{"formula": "hexagonal close-packed magnesium", "experimental value": "Debye temperature = 330 K (hexagonal)", "xc": "PBEsol", "Debye temperature from elastic constants [K]": 393.6}
{"formula": "ordered Ta0.5Nb0.5B", "sg": "P4/mmm", "xc": "PBEsol", "Debye temperature from elastic constants [K]": 587.1}
{"formula": "AlGaN2", "sg": "I-42d", "xc": "PBEsol", "Debye temperature from elastic constants [K]": 726.0}
{"formula": "TiNbN", "sg": "P3m1", "xc": "PBEsol", "Debye temperature from elastic constants [K]": 579.9}
{"formula": "CuLaO2", "sg": "C2/m", "xc": "PBEsol", "Debye temperature from elastic constants [K]": 286.2}
{"formula": "ZrCo2Si2", "sg": "Fmmm", "xc": "PET-OMAD-S (machine-learned potential)", "Debye temperature from elastic constants [K]": 558.8}
{"formula": "GaBAs2", "sg": "R3m", "case": "-2.25% isotropic strain within the (0001) plane", "xc": "PBEsol", "Debye temperature from elastic constants [K]": 424.6}
{"formula": "bcc tantalum", "experimental value": "Debye temperature = 245 K (representative value)", "xc": "r²SCAN", "Debye temperature from elastic constants [K]": 256.9}
{"formula": "TiMoN2", "sg": "P-6m2", "xc": "PBEsol", "Debye temperature from elastic constants [K]": 858.5}
{"formula": "HInO2", "sg": "Pmn21", "xc": "PBEsol", "Debye temperature from elastic constants [K]": 507.1}
{"formula": "indium nitride", "case": "+1.2% isotropic strain within the (0001) plane", "experimental value": "unstrained InN (P63mc): Debye temperature = 660 K (298 K)", "xc": "PBEsol", "Debye temperature from elastic constants [K]": 375.8}
{"formula": "InGaAlP3", "sg": "Imm2", "xc": "GFN1-xTB (tight binding)", "Debye temperature from elastic constants [K]": 353.3}
{"formula": "WSiC2", "sg": "R3m", "xc": "PBEsol", "Debye temperature from elastic constants [K]": 540.3}
{"formula": "IrCu", "sg": "P-6m2", "xc": "r²SCAN", "Debye temperature from elastic constants [K]": 341.2}
{"formula": "ordered Sc0.5In0.5N", "sg": "R-3m", "xc": "LDA", "Debye temperature from elastic constants [K]": 609.9}
{"formula": "TaNbGe", "sg": "P3m1", "xc": "PBEsol", "Debye temperature from elastic constants [K]": 242.8}
{"formula": "AlB2-type yttrium diboride", "xc": "PBEsol", "Debye temperature from elastic constants [K]": 800.7}
{"formula": "Al3PSb2", "sg": "Imm2", "xc": "PET-OMAD-S (machine-learned potential)", "Debye temperature from elastic constants [K]": 321.5}
{"formula": "rock-salt lanthanum monosulfide", "experimental value": "Debye temperature = 276 K (calorimetric, low-temperature specific heat)", "xc": "r²SCAN", "Debye temperature from elastic constants [K]": 311.5}
{"formula": "CdInGaTe4", "sg": "I-4", "xc": "PET-OMAD-S (machine-learned potential)", "Debye temperature from elastic constants [K]": 174.1}
{"formula": "ordered RuGe0.5Si0.5", "sg": "Fm-3m", "xc": "PBEsol", "Debye temperature from elastic constants [K]": 456.0}
{"formula": "SiTaC2", "sg": "R-3m", "xc": "PBEsol", "Debye temperature from elastic constants [K]": 664.1}
{"formula": "WVC2", "sg": "P-3m1", "xc": "r²SCAN", "Debye temperature from elastic constants [K]": 684.8}
{"formula": "ordered Si0.5Sn0.5", "sg": "P-6m2", "case": "-2.4% isotropic strain within the (0001) plane", "xc": "PBEsol", "Debye temperature from elastic constants [K]": 307.6}